Simulation summary

## SnGe (space group P3m1), -1% biaxial strain in the (0001) plane
GFN1-xTB (tight binding) results
volume: 28.2 Å³/atom

## tetragonal NbO$_6$SnSr$_2$ (space group #123), pressurized to 6 GPa
DFT-PBEsol results
volume: 12.8 Å³/atom

## tetragonal TiO$_2$ (titanium dioxide) (space group #137)
DFT-PBE results
volume: 10.2 Å³/atom
experimental value: TiO2 (P42/mnm): volume = 10.41 Å³/atom (diffraction)

## ScInN2 (space group P4/mmm), -1% uniaxial strain along [110]
DFT (LDA) results
volume: 11.6 Å³/atom